1. PuCrO6 (No. 84): r2SCAN+U ρ 4.43 g/cm3, formation energy ΔEcp relative to the most competing phases -47 meV per atom
2. GaAsO3 (No. 148): HSE06 calculated VBM–CBM gap 4.94 eV
3. ordered Hf0.25Ti0.75O2 (No. 115): HSE06 calculated min. direct gap 3.79 eV, ρ 5.20 g/cm3, formation energy ΔEcp relative to the most competing phases 24 meV per atom
4. V2CrI6 (No. 12): r2SCAN+U+rVV10 ΔEf -0.69 eV per atom
5. FeO2H (iron(III) oxyhydroxide) (No. 58): a study of an altermagnet's splitting in HSE06 (with r2SCAN's k-mesh correction) HSE06 mean altermagnetic band splitting 0.100 eV
6. ThI3Cl (No. 2): r2SCAN+rVV10 ρ 5.91 g/cm3, formation energy ΔEcp relative to the most competing phases 17 meV per atom, cohesive energy of the solid 4.09 eV per atom
7. Pd2Ta5H5 (No. 107): r2SCAN volume 10.7 Å3/atom
8. CsTaSe3 (P63mc): r2SCAN volume 31.7 Å3/atom
9. IrOsY (No. 74): r2SCAN total magnetic moment per atom 0.00 μ_B/atom
10. Nb2CH (P3m1): r2SCAN ρ 7.40 g/cm3, cohesive energy of the solid 6.27 eV per atom, total DOS at the Fermi energy 0.28 per eV per atom
11. Fe3Ge (I4/mmm): r2SCAN ΔEf -0.03 eV per atom
12. RaCu4SnSe4 (Amm2), temperature: 300, doping: 20: r2SCAN Nv*K* for electrons (n = 10²⁰ cm⁻³, T = 300 K) 2.7, ratio of the maximum n-type power factor along the best axis to the worst-axis power factor at the same carrier concentration and 300 K 3.8, Fermi surface complexity factor at room temperature for a hole concentration of 10²⁰ cm⁻³ 3.0, p-type PF_best/PF_worst at room temperature and the optimal doping for the best axis 6.4
13. Mo2MnN3 (No. 193): r2SCAN ΔEf -0.47 eV per atom
14. Sn4FeMg (No. 97): PBEsol total magnetic moment per atom 0.31 μ_B/atom
15. melilite-type CoSr2Ge2O7: r2SCAN+U volume 14.9 Å3/atom; vs experiment: volume 14.81 Å³/atom (diffraction)
16. MoVFeO7 (No. 2): PBE+U largest local moment 3.92 μB, magnetic polarization J 0.00 T, magnetic energy difference ΔE = E_other − EFM (lowest-energy other order) -12 meV per magnetic atom; vs experiment: ordered moment 4 μB (for Fe, at 4 K, by neutron diffraction)
17. KPb2Cl5 (potassium lead chloride) (No. 65): r2SCAN+rVV10 ρ 4.06 g/cm3, formation energy ΔEcp relative to the most competing phases 120 meV per atom, cohesive energy of the solid 3.26 eV per atom; vs experiment: KPb2Cl5 (monoclinic, P21/c): density 4.629 g/cm³
18. half-Heusler RhHfSb: HSE06 calculated min. direct gap 2.21 eV
19. CdSrGeS4 (No. 40): HSE06 calculated VBM–CBM gap 3.40 eV; vs experiment: band gap 2.6 eV (powder)
20. Ni2SrGeP (No. 129): r2SCAN B0 66 GPa
21. NiFe3W2 (No. 194): PBE ΔEf -0.03 eV per atom
22. Al2VS4 (P3m1): r2SCAN ρ 2.79 g/cm3, formation energy ΔEcp relative to the most competing phases 30 meV per atom, cohesive energy of the solid 4.62 eV per atom, total DOS at the Fermi energy 0.12 per eV per atom
23. RbTl3InF7 (P1): DD-r2SCANH with spin-orbit coupling offset of the lowest direct gap above the band gap computed with DD-r²SCANH 0.13 eV
24. OsOF3 (No. 87): r2SCAN+rVV10 ρ 6.94 g/cm3, cohesive energy of the solid 4.54 eV per atom
25. Nb2Li3S4Cl (No. 166): r2SCAN B0 76 GPa
26. Ca4N3 (No. 227): r2SCAN ΔEf -0.79 eV per atom
27. V3NaSe4 (No. 12): r2SCAN ρ 5.29 g/cm3, formation energy ΔEcp relative to the most competing phases 38 meV per atom, cohesive energy of the solid 4.22 eV per atom, total DOS at the Fermi energy 0.19 per eV per atom
28. Be3P2 (triberyllium diphosphide) (No. 142): diffusion Monte Carlo on cohesion (with LDA's fixed nodes) DMC cohesive energy 3.65 eV per atom
29. Bi2LuO4I (No. 123): HSE06 calculated min. direct gap 2.73 eV, ρ 8.99 g/cm3, formation energy ΔEcp relative to the most competing phases -51 meV per atom
30. FeTlO3 (No. 62): r2SCAN largest local moment 3.83 μB, magnetic polarization J 0.00 T, magnetic energy difference ΔE = E_other − EFM (lowest-energy other order) -249 meV per magnetic atom
31. Ag3F8 (No. 12): r2SCAN ΔEf -1.20 eV per atom
32. PtRb2Te2 (No. 71): HSE06 calculated VBM–CBM gap 1.71 eV